First-principles data

We ran DFT (PBEsol) on Li2ZrN2 (lithium zirconium nitride) [P-3m1, trigonal] (+3% uniaxial strain along [11-20]) (remark: without LO-TO splitting) and found that its highest zone-center phonon frequency is 617 cm-1. When TiSiC2 [R3m, rhombohedral] (+0.8% uniaxial strain along [11-20]) is calculated with DFT (PBE) (remark: doubtful: the k-points may have missed a band edge, or a crossing of bands), the theoretical band gap is 1.27 eV. We ran DFT (PBEsol) on Ca2OsH6 [Fm-3m, cubic] and found that its volume is 10.1 Å³/atom. When Zn2GeSiN4 [Pc, monoclinic] is calculated with PET-MAD-S 1.6 (machine-learned potential), the shear modulus (Hill average) is 112.2 GPa and the Young's modulus (Hill average) is 281.2 GPa. When Sn2Si3Ge5 [R3m, rhombohedral] is calculated with r2SCAN+rVV10 (remark: doubtful: it includes the strain energy of another functional's geometry), the formation energy is 0.09 eV/atom. When Li4VO4 [Cmcm] is calculated with PBE+U, the volume is 10.1 Å³/atom. We ran DFT (PBE) on BiAlO3 [R3m, rhombohedral] and found that its formation energy is -2.08 eV/atom. We ran DFT (PBE) on CdBeSSe [Cm, monoclinic] and found that its mean distance from the Be site to its 4 nearest neighbours is 2.250 Å. We ran DFT (PBE) on RuGe [F-43m, cubic] and found that its formation energy is 0.54 eV/atom. When an atomically thin sheet of SbOBr (antimonyl bromide) is calculated with r2SCAN meta-GGA, the theoretical smallest direct gap is 3.214 eV. We ran r2SCAN meta-GGA on Cd3InGaO6 [R3m, rhombohedral] (remark: doubtful: so small a gap may close between the k-points) and found that its theoretical band gap is 0.09 eV. When Ti3VSi4 [Pmmm] (+3% biaxial strain in the (010) plane, other dimensions held) is calculated with DFT (PBE), the mean distance to the nearest neighbour is 2.651 Å, the shortest distance from V to its first shell of neighbours is 2.633 Å and the longest distance from V to its first shell of neighbours is 2.863 Å. We ran DFT (PBEsol) on Ni2MnGa [I4/mmm, tetragonal] (+3% uniaxial strain along [100], other dimensions held) and found that its density of states within about 0.2 eV of the Fermi level is 0.488 states/eV per atom, its mean Fermi velocity is 4.339 10⁵ m/s, its spin polarisation near the Fermi level is -0.15 %, its largest spin moment on one atom is 3.180 μB, its energy relative to the unstrained cell is 8.055 meV/atom and its uniaxial stress, positive in tension is 7.054 GPa. Experiment gives unstrained Ni2MnGa (L2_1, Fm-3m) an ordered moment of 2.74 μB (for Mn, extrapolated to 0 K, polarised neutron scattering). We ran MACE-MPA-0 (machine-learned potential) on BiRuO3 [R3m, rhombohedral] and found that its elastic constant C44 is 45.20 GPa, its Poisson's ratio (Hill average) is 0.338, its longitudinal speed of sound in a polycrystal is 4.445 km/s, its transverse speed of sound in a polycrystal is 2.200 km/s and its elastic Debye temperature is 309.0 K. We ran GFN1-xTB (tight binding) on 8H-carborundum [P63mc, hexagonal] (+3% biaxial strain in the (10-10) plane) and found that its mean electron effective mass is 0.56 m_e. In the lab, unstrained SiC (α, P63mc) shows an electron mass of 0.6 m_e (averaged effective mass). When Cd2SeTe [P-4m2, tetragonal] is calculated with PBEsol0, the theoretical band gap is 1.97 eV. We ran r2SCAN meta-GGA on AgAl [P3m1, trigonal] and found that its density of states within about 0.2 eV of the Fermi level is 0.251 states/eV per atom and its mean Fermi velocity is 8.384 10⁵ m/s. We ran DFT (PBEsol) on PbF2 (plumbous fluoride) [Fm-3m, cubic] (at 2.5 GPa) and found that its volume is 16.6 Å³/atom. Measurements on PbF2 (Fm-3m) at ambient pressure find a volume of 17.38 Å³/atom (diffraction). We ran DFT-LDA on Sn2Si2SO7 [Cm, monoclinic] (remark: doubtful) and found that its hole mass (harmonic mean over directions) is 0.988 m_e. When CoNi3O4 [P2/m, monoclinic] (-1.5% uniaxial strain along [100]) is calculated with DFT (PBEsol), the longest distance from O to its first shell of neighbours is 2.073 Å and the mean transverse strain is 0.579 %. We ran PBE+D3(BJ) on PbCdSeTe [Amm2, orthorhombic] and found that its formation energy is -0.35 eV/atom. We ran r2SCAN meta-GGA on C15 ZrMo2 [Fd-3m] (-1.6% uniaxial strain along [110]) and found that its volume is 18.2 Å³/atom. Measurements on unstrained ZrMo2 (Fd-3m) find a volume of 18.20 Å³/atom (diffraction). We ran rev-vdW-DF2 on PbSiC2 [P-3m1, trigonal] (on the lattice of GeSiC2) and found that its mean distance to the nearest neighbour is 1.950 Å and its mean distance from the Pb site to its 3 nearest neighbours is 2.209 Å. When Mg3PH3 [Pm-3m, cubic] is calculated with PET-OMat-S (machine-learned potential), the lowest optical phonon at the zone centre (negative if imaginary) is -277.0 cm⁻¹. When CsCl-type argentous fluoride is calculated with DFT (PBEsol) (remark: without LO-TO splitting), the highest zone-center phonon frequency is 155 cm-1. As measured, AgF (NaCl structure, Fm-3m) has a zone-centre TO phonon of 5.1 THz. We ran SCAN on CHfSiO6 [P1, triclinic] and found that its theoretical band gap is 5.26 eV. We ran GW (G₀W₀@PBE) on MoN2 (molybdenum dinitride) [P63/mmc, hexagonal] and found that its theoretical smallest direct gap is 1.651 eV. When GaScN2 [P3m1, trigonal] is calculated with PET-OMat-S+D3(BJ) (machine-learned potential), the volume is 12.9 Å³/atom. We ran PBE+U on Tl2MnF4 [P4122] and found that its theoretical gap between filled and empty bands at the mesh's k-points, which can be wider than the band gap (0 if under 0.1 eV) is 2.96 eV. We ran DFT (PBEsol) on an atomically thin sheet of HfSnS2Se2 (-3% uniaxial strain in its plane, at right angles to a shortest lattice vector) and found that its work function is 5.82 eV. We ran DFT (PBE) on GaAlNP [Pmm2] (-2% biaxial strain in the (001) plane) and found that its energy relative to the unstrained cell is 7.200 meV/atom and its mean in-plane stress, positive in tension is -3.461 GPa. When InAlSb2 [Ima2, orthorhombic] is calculated with DFT (PBE), the energy relative to the P-4m2 order is 3.924 meV/atom.